Calculated properties

Q: What does PBE+U give for orthorhombic RbNiNb2O7 (space group Pmc21)?
A: The V/N is 14.2 Å³/atom.

Task: estimate the PBE+U result for Ba2Sr2V3O10 (space group Fmm2).
Answer: a 5.700 Å, b-axis lattice constant 28.16 Å and length of lattice vector c 5.673 Å

Q: What does DFT-PBEsol give for monoclinic IrPt2PdSi4 (space group Pm) (ε_[010] = -1%, uniaxial)?
A: The density of states N(E) averaged over approximately E_F ± 0.2 eV is 0.238 states/eV per atom, the E_strained − E_unstrained is 0.691 meV per atom and the σ (uniaxial, tension positive) is -1.477 GPa.

Task: estimate the LAK result for PtOSe (space group P3m1).
Answer: theoretical electronic band gap 0.26 eV

Q: What does DFT-PBEsol give for B-phase vanadium dioxide (under uniaxial strain of -3% in the [100] direction, other dimensions fixed)?
A: The net magnetization is 0.33 μ_B/atom.

Task: estimate the PBE+U result for Mn2Fe2Ta2O9 (space group P-3c1).
Answer: net magnetization 0.00 μ_B/atom

Q: What does DFT-PBE give for orthorhombic Pb2BiTaO6 (space group Amm2) (under biaxial strain of +0.8% in the (001) plane)?
A: The V/N is 17.9 Å³/atom.

Q: What does DFT-PBEsol give for beta-manganese dioxide (under biaxial strain of -2.4% in the (001) plane)?
A: The strain perpendicular to the (001) plane is 1.842 %.

Task: estimate the PBE+D3(BJ) result for rhombohedral zinc germanium nitride (ZnGeN2) (space group R3m) (remark: without LO-TO splitting).
Answer: highest-frequency Γ mode without LO–TO splitting 761 cm^-1
As measured, ZnGeN2 (Pna21) has a highest zone-centre phonon of 785.9 cm⁻¹ (single crystal, polarized micro-Raman).

Q: What does vdW-DF-C09 give for monoclinic InGaAl5As7 (space group Cm) (ε_[010] = -2%, uniaxial)?
A: The hole conductivity effective mass (directional harmonic mean) is 0.191 m₀.

Task: estimate the EAM (force field) result for CoNi3 (space group R-3m).
Answer: lowest optical phonon frequency at Γ (imaginary shown as negative) 46.77 cm^-1

Task: estimate the DFT-PBEsol result for fluorite zirconium dioxide (at 5 GPa).
Answer: theoretical electronic band gap 3.39 eV
Measurements on ZrO2 (cubic fluorite, Fm-3m) at ambient pressure find a band gap of 5.8 eV (indirect).

Q: What does DFT-PBEsol give for zinc-blende hafnium monocarbide (space group F-43m)?
A: The a is 5.015 Å, the density is 10.03 g cm⁻³, the average distance from each atom to its closest neighbor is 2.172 Å, the smallest first-neighbour distance of carbon is 2.172 Å and the maximum distance from C to its first-shell neighbors is 2.172 Å.
When HfC (Fm-3m) is measured, the density is 12.6 g/cm³ (298 K).

Task: estimate the WC result for tetragonal PdMnO2 (space group P4/mmm).
Answer: density of states N(E) averaged over approximately E_F ± 0.4 eV 0.444 states/eV per atom and max. atomic spin moment m_s 4.271 μB

Task: estimate the DFT-PBEsol result for hexagonal nickel monosilicide (NiSi) (space group P63/mmc).
Answer: V/N 15.0 Å³/atom
Experiment gives NiSi (Pnma) a volume of 12.10 Å³/atom (diffraction).

Task: estimate the SevenNet-l3i5 (machine-learned potential) result for tetragonal PdFeGaAl (space group P4mm).
Answer: shear modulus (VRH average) 56.29 GPa, E_Hill 154.7 GPa, stiffness matrix element C11 262.1 GPa, stiffness matrix element C12 168.5 GPa, stiffness matrix element C13 185.3 GPa and stiffness matrix element C33 244.1 GPa

Q: What does rev-vdW-DF2 give for trigonal ZrSnS4 (space group P-3m1)?
A: The V/N is 22.7 Å³/atom.

Q: What does MACE-MPA-0 (machine-learned potential) give for monoclinic PdNiGeSi (space group Pm) (ε_[100] = +2.4%, uniaxial)?
A: The E_strained − E_unstrained is 2.512 meV per atom and the σ (uniaxial, tension positive) is 2.333 GPa.

Task: estimate the DFT (LDA) result for a sheet of Bi2As2SeTe5 (on the lattice of Bi2Sb2SeTe5) (remark: doubtful).
Answer: E_vac − E_CBM 4.80 eV

Task: estimate the DFT-PBE result for tetragonal WVO4 (space group I-4m2).
Answer: density 6.777 g cm⁻³, average distance from each atom to its closest neighbor 1.966 Å, a 3.912 Å, length of lattice vector c 9.566 Å and average nearest-neighbor distance at the 6-coordinate W site 1.966 Å

Q: What does GW (G₀W₀@PBE) give for rock-salt NaCl (at 4 GPa)?
A: The theoretical E_g (direct) is 8.580 eV.
Experimentally, NaCl (NaCl type, Fm-3m) at ambient pressure has a band gap of 8.5 eV.

Task: estimate the PW91 result for a 2D sheet of ordered Hf0.5Zr0.5S2 (+3% in-plane biaxial strain).
Answer: valence band maximum below the vacuum level 6.66 eV

Q: What does MACE-MPA-0 (machine-learned potential) give for orthorhombic TaTiWMo (space group Pmmn) (ε_[100] = -3%, uniaxial)?
A: The V/N is 16.3 Å³/atom.

Q: What does PBE+D3(BJ) give for cubic gallium(III) arsenide (GaAs) (space group F-43m) (lattice fixed to that of GaP) (remark: without LO-TO splitting)?
A: The highest-frequency Γ mode without LO–TO splitting is 309 cm^-1.
Measurements on unstrained GaAs (F-43m) find a highest zone-centre phonon of 269.1 cm⁻¹ (polycrystal, 295 K, micro-Raman).